- AlB2-type tantalum diboride [P6/mmm]: vdW-DF-cx cell volume per atom 9.1 Å³ per atom; vs observed: volume = 8.81 Å³/atom (diffraction)
- BeCuAgGeSe4 [I-4]: PET-OMat-S (machine-learned potential) cell volume per atom 22.3 Å³ per atom
- niobium rhenium molybdenum selenide (NbReMo<sub>2</sub>Se<sub>8</sub>) [Pmm2], +1.5% (010) biaxial strain: r2SCAN+rVV10 cell volume per atom 21.2 Å³ per atom
- FeRu3Al8 [Immm]: r²SCAN cell volume per atom 13.4 Å³ per atom
- ordered Cd<sub>0.5</sub>Mg<sub>0.5</sub>S<sub>0.25</sub>Te<sub>0.5</sub>Se<sub>0.25</sub> [Amm2]: MS0 cell volume per atom 29.8 Å³ per atom
- strontium gallium silicide (Sr<sub>2</sub>GaSi<sub>3</sub>) [Pmm2]: r2SCAN+SOC cell volume per atom 23.2 Å³ per atom
- silver zinc lead telluride (Ag<sub>2</sub>ZnPbTe<sub>4</sub>) [I-42m]: r²SCAN cell volume per atom 33.0 Å³ per atom
- AlZr2Ti [P4/mmm]: r²SCAN cell volume per atom 19.9 Å³ per atom
- CdZn2S3 [Cc]: r²SCAN cell volume per atom 21.3 Å³ per atom
- Zr<sub>2</sub>PSe<sub>2</sub> [C2/m]: rVV10 cell volume per atom 22.9 Å³ per atom
- VTaNbC3 [P-3m1]: r²SCAN cell volume per atom 10.5 Å³ per atom
- calcium gold antimonide (Ca<sub>2</sub>AuSb) [Fm-3m]: PET-OMat-S (machine-learned potential) cell volume per atom 26.7 Å³ per atom